DFT results

When Ba3SiO (Pnma) is measured, the thermal conductivity is 1 W/(m K) (polycrystal, 87% dense, 300 K, less the electrons' part, laser flash). Boltzmann equation in r2SCAN+rVV10 predicts that Ba3SiO (Pnma, orthorhombic) (temperature: 300) has an isotropic average of the lattice thermal conductivity tensor at 300 K (Boltzmann transport, r2SCAN meta-GGA) of 1.47 W/(m·K), a smallest principal value of the lattice thermal conductivity tensor at 300 K from the Boltzmann transport equation with r²SCAN of 1.42 W/(m·K) and a ratio of largest to smallest principal lattice thermal conductivity at 300 K from the phonon Boltzmann equation at the r²SCAN level of 1.08.
r2SCAN+rVV10 predicts that WSb2O6 (P21/c, monoclinic) has a net spin moment of 0.0 Bohr magnetons per atom.
DFT (r2SCAN) gives CaCu2Si2 (I4/mmm) a −Re(ε)/Im(ε) at a wavelength of 555 nm of 0.00, a reflectance (555 nm) of 33 %, a visible light transmittance of a film 10 nm thick of 47 %, a polarization-dependent reflectance difference (555 nm) of 6 points and an intermediate-to-maximum principal plasma frequency ratio of 0.85.
Measurements on BaSi2 (P-3m1) find a volume of 25.20 Å³/atom (diffraction). r2SCAN+rVV10 predicts that trigonal BaSi2 has a V/N of 25 Å³/atom.
DFT (r2SCAN) gives Ba3Ir(CN)3 (P63/m) a mass per unit volume of 5.26 g/cm³, a decomposition energy ΔE_d (compound minus competing phases) of -129 meV atom⁻¹ and a crystal binding energy relative to isolated atoms of 5.83 eV per atom.
Measurements on KMgF3 (Pm-3m) find a bulk modulus of 75 GPa (cubic perovskite, adiabatic). r2SCAN, Reuss's bound at 300 K predicts that perovskite KMgF3 (Pm-3m) has a B_R (300 K, r2SCAN) of 71.7 GPa.
DFT (r2SCAN) gives ScCsF4 (P4/mmm, tetragonal) a formation enthalpy of -3.9 eV per atom.
r2SCAN+rVV10 gives ZnCd2Br6 (Cm, monoclinic) a computed E_g^dir of 2.75 eV.